| Compound | Symmetry | System | Method | Remark | Result | expt. |
|---|---|---|---|---|---|---|
| orthorhombic tantalum pentoxide (Ta₂O₅) | Pbam | (010)-plane biaxial strain: +1.2% | DFT-LDA | - | cell length a 5.706 Å; cell parameter along the b axis 11.62 Å; unit cell dimension c 3.576 Å; ρ_calc 6.192 g/cm³; average nearest-neighbour interatomic distance 1.857 Å; shortest Ta–X distance (X in the first shell) 1.815 Å | unstrained Ta2O5 (phase not stated): density = 8.2 g/cm³ (given as specific gravity) |
| cuprite (cuprous oxide) | - | (110)-plane biaxial strain: -1.2% | r2SCAN meta-GGA | - | harmonic mean of the directional hole effective masses 0.431 mₑ; strain energy 0.568 meV atom⁻¹; average in-plane stress (σxx + σyy)/2 (tensile > 0) -0.514 GPa | unstrained Cu2O (Pn-3m): hole mass = 0.58 m_e (cyclotron resonance) |
| orthorhombic potassium tantalate (KTaO₃) | Cmcm | - | r2SCAN+rVV10 | - | formation energy per atom -2.66 eV per atom | KTaO3 (perovskite, Pm-3m): formation enthalpy = -1408 kJ/mol (powder, calorimetry) |
| trigonal ordered W₀.₅Mo₀.₅N | P3m1 | ordered, space group P3m1, 12% unlike pairs | GGA-PBEsol | - | density of electronic states g(E) within roughly 0.4 eV on either side of the Fermi level 0.389 states/eV per atom; configurational energy relative to the ordered P3m1 structure containing 6% unlike pairs 16.31 meV atom⁻¹ | - |
| RuFe3C4 | R3 | +1.12% shear strain between [11-20] and [1-100] | BLYP | - | calculated band gap 0.22 eV | - |
| tetragonal Bi₃Sr₂Rb₅ | I4/mmm | - | HSE06 hybrid DFT | - | calculated Eg (direct) 0.299 eV | - |
| rock salt cesium iodide | - | (111)-plane biaxial strain: +2% | GGA-PBEsol | - | min. optical phonon freq. at Γ (imag. as negative) 58.17 cm^-1; average high-frequency dielectric constant 2.857; static refractive index n(0) averaged over directions 1.690; Δn (ne − no) -0.010 | unstrained CsI (Pm-3m): electronic permittivity = 3 (mid-infrared, as embedding medium), refractive index = 1.8 (298 K, Tl-activated) |
| Pt6CuAl | P4/mmm | - | MACE-MPA-0 (machine-learned potential) | - | elastic modulus C44 107.5 GPa; Poisson's ratio (Hill) 0.345; vL (polycrystal) 4.258 km/s; transverse elastic wave velocity in the polycrystal 2.071 km/s; Debye temperature from elastic wave velocities 281.6 K | - |
| cubic PbTiBa₂O₆ | Fm3̄m | - | r2SCAN meta-GGA | - | CBM effective mass 0.37 mₑ | - |
| monoclinic ordered Sn₀.₁Si₀.₄Ge₀.₅ | Cm | uniaxial ε_[001] = +4.5%, ε⊥ = 0 | GFN1-xTB (tight binding) | - | strain energy 18.56 meV atom⁻¹; longitudinal stress in uniaxial tension (+) or compression (−) 5.259 GPa | - |
| cubic strontium stannate | - | at a pressure of 5 GPa | MS2 | doubtful | harmonic mean of the directional hole effective masses 1.013 mₑ | - |
| hexagonal Ni₂CoCu | P6̄m2 | - | GGA-PBEsol | - | mean atomic volume 10.6 Å³/atom | - |